DFT results

HfZrN (Pmn2_1, #31) by PET-OMAD-S (machine-learned potential) => volume 15.3 Å^3/atom
IrAg2CuAl2 (P-4m2, #115) by PBEsol => volume 17.5 Å^3/atom
TlCu4Se3 (P4/mmm), -1% uniaxial strain along [001] by PET-OMAD-S (machine-learned potential) => volume 18.5 Å^3/atom
CoPd (Pm-3m) by LDA => volume 12.5 Å^3/atom
In2Al5PAs6 (Cm, #8) by PBE => volume 24.7 Å^3/atom
Ta2Ru2CN3 (C2/m) by PBE => volume 10.6 Å^3/atom
W2MoO9 (Cmmm, #65), uniaxially strained by +1% along [100] by PBE => volume 15.5 Å^3/atom
GeSb2Se4 (I-4m2, #119) by MACE-MPA-0 (machine-learned potential) => volume 26.5 Å^3/atom
RuPd2Ir3Si3 (Amm2, #38) by PET-OMat-S (machine-learned potential) => volume 14.4 Å^3/atom
half-Heusler LiZnAs (F-43m) by PBE+D3(BJ) => volume 16.9 Å^3/atom
Zr3TiSe8 (P-43m) by LDA => volume 22.2 Å^3/atom
Ag3Au2InSn2 (Pm, #6) by PBEsol => volume 20.0 Å^3/atom
W2GeSiO8 (P-4m2) by PBEsol => volume 25.1 Å^3/atom
M'-YTaO4, biaxially strained by +0.8% in the (001) plane by MACE-MPA-0 (machine-learned potential) => volume 12.9 Å^3/atom; vs observed: unstrained YTaO4 (P2/c): volume 12.25 Å³/atom (diffraction)
Hf2ZrCN2 (Imm2, #44) by PBE => volume 12.1 Å^3/atom
GaAl2P2As (Cm, #8), biaxially strained by +3% in the (001) plane by GFN1-xTB (tight binding) => volume 22.9 Å^3/atom